Calculated properties

BN in F-43m; r2SCAN (remark: without LO-TO splitting); highest-frequency Γ mode without LO–TO splitting 1041 cm⁻¹ [lab value: highest zone-centre phonon = 1055 cm⁻¹ (zinc blende, UV Raman)]
WHfN2 in P-6, no. 174; SevenNet-l3i5 (machine-learned potential) (remark: without LO-TO splitting); highest-frequency Γ mode without LO–TO splitting 671 cm⁻¹